Benchmark for barysilite Pb8MnSi6O21

Volume
- calculated, r2SCAN+U: 14.93 Å³/atom
- measured: 14.84 Å³/atom (diffraction)

Density
- calculated, r2SCAN+U: 6.85 g/cm³
- measured: 6.72 g/cm³ (barysilite)
- measured: 6.84 g/cm³ (barysilite, calculated from X-ray cell)